Experiment gives unstrained MoB2 (hexagonal, P6/mmm) a band gap of 0 eV (metallic, no gap). HISS predicts that alpha-MoB2 in P6/mmm (-0.5% uniaxial strain along [1-100]) has a computed band gap of 0.0 eV.

HSEsol+SOC predicts that MoWCoNi2Si4 in C2 (C2 order with 0% unlike pairs) has a computed band gap of 0.0 eV.

HSE06 gives PbCdS2 in P4/mmm a computed band gap of 0.0 eV.

As measured, TaTe2 (C2/m) has a band gap of 0 eV (metallic, no gap). rVV10 predicts that tantalum ditelluride (TaTe2) in Fmm2 has a computed band gap of 0.0 eV.

PBEsol+DMFT gives Co4PtRh3 in R3m a computed band gap of 0.0 eV.

LDA gives Sc2CoIn in P4/mmm a computed band gap of 0.0 eV.

HSE06 gives Mg3Sn3Se2Te4 in C2/m (+3% [001] uniaxial strain) a computed band gap of 0.4 eV.

HSE06 gives CsRbCdNiF6 in F-43m (alternating spin-up and spin-down (001) planes) a computed band gap of 5.5 eV.